{"formula": "ordered Mg₀.₅Zn₀.₅O", "sg": "No. 156", "case": "+1.5% biaxial strain in the (0001) plane", "xc": "HSE", "computed lowest direct band-gap energy E_dir [eV]": 3.389, "measured": "Mg0.5Zn0.5O (alloy, P63mc): band gap 4.5 eV (film)"}
{"formula": "SnGe₂O₆", "sg": "No. 21", "xc": "HSE", "computed lowest direct band-gap energy E_dir [eV]": 4.451}
{"formula": "In₂GaAlS₅O", "sg": "No. 8", "xc": "mBJ", "computed lowest direct band-gap energy E_dir [eV]": 1.801}
{"formula": "HfTiNi₂Sn₂", "sg": "No. 31", "xc": "r²SCAN", "computed lowest direct band-gap energy E_dir [eV]": 0.507}
{"formula": "SiO2", "sg": "C2/c", "case": "-0.75% biaxial strain in the (001) plane", "xc": "HSE", "computed lowest direct band-gap energy E_dir [eV]": 7.375, "measured": "unstrained SiO2 (P42/mnm): optical gap 8.75 eV (single crystal, 290 K, optical absorption threshold)"}
{"formula": "SrCaZr2O6", "sg": "I-42m", "xc": "HSE06@PBE", "computed lowest direct band-gap energy E_dir [eV]": 5.693}
{"formula": "ordered Sn₀.₂₅Ge₀.₇₅Se", "sg": "No. 6", "xc": "GLLB-SC", "computed lowest direct band-gap energy E_dir [eV]": 1.386}
{"formula": "BeCl2", "sg": "P-3m1", "case": "-0.8% uniaxial strain along [1-100]", "xc": "HSE06@PBE", "computed lowest direct band-gap energy E_dir [eV]": 7.688}
{"formula": "K₂ZrO₃", "sg": "No. 62", "xc": "r²SCAN", "computed lowest direct band-gap energy E_dir [eV]": 4.371}
{"formula": "MgPbGe2N4", "sg": "Cm", "case": "at 8 GPa", "xc": "rev-vdW-DF2", "computed lowest direct band-gap energy E_dir [eV]": 1.232}
{"formula": "wurtzite CdTe", "sg": "No. 186", "xc": "WC", "computed lowest direct band-gap energy E_dir [eV]": 0.687, "measured": "CdTe (P63mc): band gap 1.47 eV (film, UV-Vis absorption)"}
{"formula": "CaNbAsO6", "sg": "P312", "case": "on the lattice of PbNbAsO6", "xc": "HSE06@PBE", "computed lowest direct band-gap energy E_dir [eV]": 4.079}
{"formula": "CsPbCl3", "sg": "R3m", "case": "-0.5% biaxial strain in the (0001) plane", "xc": "HSE06@PBE", "computed lowest direct band-gap energy E_dir [eV]": 2.463}
{"formula": "ordered Sn₀.₂₅Si₀.₇₅", "sg": "No. 115", "xc": "LAK", "computed lowest direct band-gap energy E_dir [eV]": 0.974}
{"formula": "Mg2TiGeO6", "sg": "R3", "case": "+0.5% uniaxial strain along [0001]", "xc": "LDA", "computed lowest direct band-gap energy E_dir [eV]": 3.328}
{"formula": "Mg₂PbSe₂S", "sg": "No. 36", "xc": "HSE06@PBE", "computed lowest direct band-gap energy E_dir [eV]": 3.090}
{"formula": "ordered GeS₀.₁₂₅Se₀.₈₇₅", "sg": "No. 6", "case": "-2.4% uniaxial strain along [010]", "xc": "rev-vdW-DF2", "computed lowest direct band-gap energy E_dir [eV]": 0.757}
{"formula": "Li₆NBr₃", "sg": "No. 87", "case": "-4.5% uniaxial strain along [100], other dimensions held", "xc": "PW91", "computed lowest direct band-gap energy E_dir [eV]": 2.432}
{"formula": "InLi₇O₄", "sg": "No. 12", "xc": "HSE03", "computed lowest direct band-gap energy E_dir [eV]": 1.987}
{"formula": "high-temperature Ru₂Ge₃", "case": "+0.75% biaxial strain in the (001) plane", "xc": "mBJ", "computed lowest direct band-gap energy E_dir [eV]": 0.277, "measured": "unstrained Ru2Ge3 (tetragonal (high-temperature), P-4c2): band gap 0.34 eV (high-temperature phase, from resistivity, resistivity vs temperature)"}
{"formula": "Sc2Ge2S5", "case": "sheet", "xc": "HSE", "computed lowest direct band-gap energy E_dir [eV]": 1.453}
{"formula": "Cu₂InGaO₄", "sg": "No. 12", "xc": "AM05+U", "computed lowest direct band-gap energy E_dir [eV]": 1.359}
{"formula": "La2Zr2O7", "sg": "Fd-3m", "case": "-0.8% uniaxial strain along [001]", "xc": "HSE06@PBE", "computed lowest direct band-gap energy E_dir [eV]": 5.661}
{"formula": "GaB₃P₄", "sg": "No. 215", "xc": "HSE06@PBE", "computed lowest direct band-gap energy E_dir [eV]": 1.151}